How well do first-principles methods describe C5H9N3S (P-1)?

Volume
- calculated, r2SCAN+rVV10: 9.76 Å³/atom
- lab: 10.62 Å³/atom (298 K, diffraction)